First-principles data

formula; space group; case; experiment; functional; remark; highest optical phonon frequency at Γ [cm-1]
monoclinic MgGeZn2O4; Cm, No. 8; -; -; MACE-MPA-0 (machine-learned potential); without LO-TO splitting; 561
Ga3AlP4; Amm2; +1.5% biaxial strain in the (001) plane; -; DFT-PBEsol; without LO-TO splitting; 432
Cs2AgInCl6 double perovskite; Fm-3m, No. 225; -2% uniaxial strain along [111]; unstrained Cs2AgInCl6 (Fm-3m): highest zone-centre phonon 298 cm⁻¹ (powder, Raman spectroscopy); DFT-PBEsol; without LO-TO splitting; 279
cubic ScAlO3; Pm-3m, No. 221; -; -; rigid-ion Morse (force field); without LO-TO splitting; 835
β-GaSe; P63/mmc; at 1.5 GPa; GaSe (hexagonal layered (beta), P63/mmc) at ambient pressure: highest zone-centre phonon 306.4 cm⁻¹ (single crystal, Raman scattering); PET-OMAD-S+D3(BJ) (machine-learned potential); without LO-TO splitting; 315
antiferrodistortive SrTiO3; -; +1% uniaxial strain along [001]; unstrained SrTiO3 (cubic perovskite, Pm-3m): highest zone-centre phonon 546.1 cm⁻¹ (single crystal, 300 K, FTIR reflectivity); rigid-ion Morse (force field); "doubtful: the result may have an error that comes from the set-up or the analysis; without LO-TO splitting"; 690
hexagonal InP; P6_3mc, No. 186; on the lattice of InAs; unstrained InP (zincblende, F-43m): highest zone-centre phonon 308.2 cm⁻¹ (4.2 K, quoted from earlier work); PBEsol+D3(BJ); without LO-TO splitting; 295
zincblende GaN; -; -; highest zone-centre phonon 552 cm⁻¹; PW91; without LO-TO splitting; 558